Formula; Space group; Case; Functional; Calculated energy gap [eV]; experimental value
Ta4InC2As; P-6m2, No. 187; -; HSE06; 0.00; -
Mo3RuIrPt; Amm2, No. 38; at 4 GPa; PBEsol; 0.00; -
Ir8Li3ZnGe4; I4/mmm; -; HSE06; 0.00; -
SnMo2Se4Te2; P3m1, No. 156; -; HSEsol; 0.00; -
α-zinc phosphide; P42/nmc, No. 137; -2.4% uniaxial strain along [001]; PBE0@PBE; 1.51; unstrained Zn3P2 (tetragonal, P42/nmc): band gap 1.5 eV (direct)
Hf5Al; P-62m, No. 189; -; HSE06; 0.00; -
Au3Zn8; C2/m; -; HISS; 0.00; -
BaCuAlF6; P312, No. 149; at 1.5 GPa; evGW0@r2SCAN; 5.09; -
PtRh3Al4; Im-3m, No. 229; -; HSE06; 0.00; -
NiCr2SnO6; R3, No. 146; -0.75% biaxial strain in the (11-20) plane; PBEsol+DMFT; 2.73; -
WMo10; C2/m; -; r²SCAN; 0.00; -
NiPdIn2; Pmm2, No. 25; +1% biaxial strain in the (001) plane, other dimensions held; HSE06; 0.00; -
chalcopyrite CuInSe2; I-42d; -; HSE06; 0.77; band gap 1.01 eV (chalcopyrite, quoted experimental gap-composition relation)
In4GaP3As2; Cm, No. 8; -; evGW0@r2SCAN; 1.21; -
MoRh6Ga; P4/mmm; +2.4% uniaxial strain along [100], other dimensions held; HSE06; 0.00; -
Ta2Pd; I4/mcm, No. 140; -; HSE06; 0.00; -
Sc8AlInBi2N4; Imm2, No. 44; +3% biaxial strain in the (001) plane, other dimensions held; PBEsol; 0.00; -
VZnGa2; I-4m2, No. 119; +2.4% uniaxial strain along [001], other dimensions held; LDA; 0.00; -
In4Ga2P5As; P3m1; +3% uniaxial strain along [1-100]; HSE06; 0.75; -
Ca2Ir4LiSi3; P-4m2, No. 115; -; N12-SX; 0.00; -
CrRh3; Pm-3m, No. 221; +2.4% uniaxial strain along [111]; r²SCAN; 0.00; -
Zr3TiAs4; P3m1, No. 156; at 7.5 GPa; PBEsol+DMFT; 0.00; -
LaCuO3; R-3c, No. 167; +0.5% biaxial strain in the (0001) plane; AM05; 0.00; -
C2H4N2Te2; P21/c, No. 14; -; HSE06+D3(BJ); 1.66; -
MnFeCo3Ni3; P4mm, No. 99; +3.6% biaxial strain in the (001) plane, other dimensions held; SCAN; 0.00; -
Cu4Sn2SeSTe4; Cm, No. 8; -; HSE06; 0.00; -
In3Ga2P3Sb2; Imm2, No. 44; -; vdW-DF-cx; 0.00; -
NiAgSn6; P-3, No. 147; -; HSE06; 0.00; -
Sn4SSe2Te; P4/mmm, No. 123; -; HISS; 0.00; -
SnWMoS6; P3m1, No. 156; -; HSE06; 0.00; -
H2Ca2O3; P-3m1, No. 164; +1.6% uniaxial strain along [11-20]; ωB97X; 10.30; -
Ta8Pt; I4/mmm; -; SCAN+rVV10; 0.00; -